* orthorhombic Zr3GeO8 in Pmmm: rigid-ion Morse (force field) volume per atom 12 Å³ per atom; vs expt.: Zr3GeO8 (I-42m): volume 10.91 Å³/atom (diffraction)
* Zn2STe in R3m, -1.6% biaxial strain in the (0001) plane: HSE06@PBE theoretical band gap E_g 1.1 eV; vs expt.: unstrained ZnS0.5Te0.5 (alloy): band gap 2.36 eV
* Mg5S3Se2 in R3m: DFT (PBEsol) direction-averaged hole mass m_h (harmonic mean) 0.696 m_e
* rhombohedral RbCd4As3 in R-3m, +1% biaxial strain in the (0001) plane: DFT (LDA) (remark: doubtful) D(E) averaged from about 0.2 eV below to about 0.2 eV above E_F 0.042 states/eV per atom
* orthorhombic V2TaNbO8 in Immm, +1.6% uniaxial strain along [001]: DFT (PBE) maximum first-shell bond length around vanadium 2.074 Å, strain averaged over the two transverse directions -0.240 %
* tetragonal CuAlGaSe4 in I-4: PET-MAD-S 1.6 (machine-learned potential) (remark: without LO-TO splitting) highest phonon wavenumber at q = 0 (without LO–TO splitting) 345 cm^-1
* Sr2HfRuO6 in C2/m, +4.5% biaxial strain in the (001) plane, other dimensions held: vdW-DF-cx D(E) averaged from about 0.2 eV below to about 0.2 eV above E_F 0.313 states/eV per atom, spin polarization ratio near the Fermi energy -96.61 %, largest on-site spin moment 1.388 μB
* A-type La2O3, +2.25% shear strain between [1-100] and [11-20]: GW (G₀W₀@PBE) theoretical direct band gap 5.506 eV; vs expt.: La2O3 (C-form, Ia-3): optical gap 5.6 eV (film, onset of strong absorption, UV absorption edge)